{"formula": "Hf-Ru-Cu compound HfRu2Cu", "sg": "P4/mmm, no. 123", "case": "at p = 12 GPa", "xc": "DFT-PBEsol", "volume [Å³/atom]": 13.6}
{"formula": "SrCaSnPbTe4", "sg": "P2/m", "case": "+1% uniaxial strain along [010]", "xc": "DFT-PBEsol", "volume [Å³/atom]": 33.5}
{"formula": "manganese copper antimonide (Mn2Cu9Sb)", "sg": "P4/mmm, no. 123", "xc": "DFT-r2SCAN", "volume [Å³/atom]": 13.2}
{"formula": "indium gallium phosphide (In2Ga5P7)", "sg": "R3m, no. 160", "xc": "DFT-r2SCAN", "volume [Å³/atom]": 21.8}
{"formula": "C38H22", "sg": "P21/c", "case": "at 2 GPa", "xc": "HSE06+D3(BJ)", "remark": "doubtful: the cell isn't fully relaxed", "volume [Å³/atom]": 9.1, "lab value": "C38H22 (P21/c) at ambient pressure: volume 10.64 Å³/atom (173 K, diffraction)"}
{"formula": "La-Cu-Sn compound La3Cu2Sn4", "sg": "C2/m, no. 12", "case": "(100) biaxial strain, ε = -1%", "xc": "DFT-PBEsol", "volume [Å³/atom]": 25.3}
{"formula": "N-niobium(V) oxide", "case": "(100) biaxial strain, ε = +3%", "xc": "DFT-r2SCAN", "volume [Å³/atom]": 14.6, "lab value": "unstrained Nb2O5 (C2/c): volume 11.91 Å³/atom (diffraction)"}
{"formula": "LaTeO", "sg": "Cmce, no. 64", "case": "(001) biaxial strain, ε = +1.5%", "xc": "DFT-r2SCAN", "volume [Å³/atom]": 24.2}
{"formula": "strontium scandium oxide (SrScO3)", "sg": "Pm-3m, no. 221", "xc": "SCAN", "volume [Å³/atom]": 13.8}
{"formula": "calcium copper antimonide (CaCuSb2)", "sg": "P4/nmm, no. 129", "xc": "DFT-r2SCAN", "volume [Å³/atom]": 24.1}
{"formula": "UIn3", "sg": "Pm-3m", "xc": "DFT-PBEsol", "remark": "not the ground state", "volume [Å³/atom]": 23.6, "lab value": "volume 24.35 Å³/atom (diffraction)"}
{"formula": "SnPTe3", "sg": "P21/m, no. 11", "xc": "PET-MAD-S 1.6 (machine-learned potential)", "volume [Å³/atom]": 31.0}